Calculated properties

Crystal & Space group & Case & Theory & Calculated band gap [eV] & expt. \\
\hline
intermetallic W4Ag3 & Fmm2 & [001] axis strained uniaxially by -1.5% & PBE & 0.0 & - \\
cubic Ba2BiTaO6 & - & [001] axis strained uniaxially by +2% & HSE06@PBE & 3.8 & Ba2BiTaO6 (R-3): band gap 3.2 eV (film, 40 nm, optical absorption) \\
Sr2MgWO6 (strontium magnesium tungsten oxide) & I4/m & - & r²SCAN & 3.3 & optical gap 3.6 eV (onset of absorption, approximate) \\
VOBr & - & sheet & r²SCAN & 0.2 & - \\
intermetallic AgCu2Sn & Amm2 & (100) plane strained biaxially by +0.75% & optB88-vdW & 0.0 & - \\
LaFeSi (lanthanum iron silicide) & P4/nmm & [110] axis strained uniaxially by -0.5% & PBE & 0.0 & - \\
AgBiF4 (silver bismuth fluoride) & R-3m & - & GW (G0W0 from PBE) & 4.7 & - \\
In2Ga2AlAs5 & R3m & +1% biaxial strain in the (0001) plane & PBEsol & 0.0 & - \\